First-principles data

At the MS-PBEl level, hcp ruthenium (+1.6% biaxial strain in the (0001) plane) shows a volume of 13.8 A^3/atom. As measured, unstrained Ru (P63/mmc) has a volume of 13.55 Å³/atom (diffraction). At the BEEF-vdW level, carbon diselenide (R-3c) (at 1 GPa) shows a volume of 31.3 A^3/atom. At the rigid-ion Morse (force field) level, Mg2GeSiO6 (Cc) (-1.2% uniaxial strain along [001]) (remark: doubtful: this method may have relaxed the cell to another structure than the given one) shows a volume of 11.5 A^3/atom. According to HSE06, ZnGa2SeTe3 (P1) (P1 order with 42% unlike pairs) has a volume of 29.2 A^3/atom. According to r2SCAN50, HgGaSbS (R3m) has a volume of 26.5 A^3/atom. According to r²SCAN, 1T-PdSe2 (P-3m1) (-1.2% uniaxial strain along [0001]) has a volume of 20.4 A^3/atom. As measured, unstrained PdSe2 (Pbca) has a volume of 21.20 Å³/atom (diffraction). At the r²SCAN level, FeSc2Si2 (P4/mbm) (remark: doubtful) shows a volume of 16.4 A^3/atom. According to r²SCAN, MgSn4S5 (I4/m) has a volume of 24.0 A^3/atom.